First-principles data

When IrO2(OH) (space group C2/c, No. 15) is calculated with r2SCAN, the cell volume per atom is 9 Å^3/atom.
We ran r2SCAN+rVV10 on copper cadmium germanium sulfide (space group I-42m, No. 121) and found that its cell volume per atom is 20 Å^3/atom. In the lab, Cu2CdGeS4 (Pmn21) shows a volume of 19.85 Å³/atom (diffraction).